Within PBEsol, Mg₃RuPd₂InGa₂ [Amm2, #38] is found to have a bulk modulus of 101 GPa.

In the lab, Sr2CuGaO3S (P4/nmm) shows a band gap of 2.43 eV (powder, diffuse reflectance). Sr2CuGaO3S [P4/nmm] was studied in WC, where its calculated band gap equals 0.62 eV.

Within mBJ, Rb₂KAg₃Sb₂ [R-3m, #166] (+2% biaxial strain in the (10-10) plane) is found to have a calculated smallest direct gap of 1.957 eV.

NpAl₃ [Pm-3m, #221] (+3% uniaxial strain along [110]) was studied in HSE06 (remark: not the ground state), where its volume equals 20.0 Å³/atom.

Within PBEsol, Co4Ga3Sn [P4/mmm] is found to have a volume of 12.3 Å³/atom.

Pd₃S [Cmcm, #63] (-3% uniaxial strain along [100]) was studied in v2-sregTM, where its calculated band gap equals 0.00 eV.

Ge₃Si₂C [P3m1, #156] (+3% uniaxial strain along [0001]) was studied in HSE06, where its calculated band gap equals 0.00 eV.

Mn₂Co₃Ga [P-3m1, #164] was studied in PBEsol, where its calculated band gap equals 0.00 eV.